First-principles data

Formula	Space group	System	observed	Functional	Remark	Result
Mg2O3Zn	No. 164	+1.6% strain along [1-100], no Poisson relaxation	-	r²SCAN	-	mean electron effective mass 0.33 m_e
alpha-tin monoselenide	No. 62	+2.25% uniaxial deformation along [010]	unstrained SnSe (Fm-3m): volume 27.27 Å³/atom (diffraction)	rev-vdW-DF2	-	volume 27.5 Å³/atom
Rb2ScAgBr6	P4/mmm	P4/mmm order with 67% unlike pairs	-	PBE	-	energy relative to the Fm-3m order 14.50 meV/atom
Mg3P2	P-3m1	-	-	r²SCAN	-	bulk modulus 66 GPa
Fe3Pd5	No. 6	-	-	MACE-MPA-0 (machine-learned potential)	-	volume 14.5 Å³/atom
Au2Cu	No. 194	-	-	WC	doubtful: it includes the strain energy of another functional's geometry	formation energy 0.01 eV/atom
BrNV	-	2D sheet, in the NbNBr lattice	-	RPBE	-	density of states within about 0.2 eV of the Fermi level 0.994 states/eV per atom; spin polarisation near the Fermi level 100 %; largest spin moment on one atom 1.413 μB
ClCs6IO2	No. 187	-	-	LDA	-	formation energy -1.52 eV/atom
face-centered cubic platinum	-	-	volume 15.08 Å³/atom (diffraction)	r2SCAN+rVV10	-	volume 15.2 Å³/atom
Sc4Te3	No. 166	-	-	PBE+D3(BJ)	-	density of states within about 0.2 eV of the Fermi level 0.766 states/eV per atom
CoFe2MnNi8	No. 123	-	-	revPBE	-	density of states within about 0.4 eV of the Fermi level 0.843 states/eV per atom; spin polarisation near the Fermi level -42.48 %; largest spin moment on one atom 3.110 μB
SSnTe	No. 156	-	-	rVV10	-	computed band gap 0.00 eV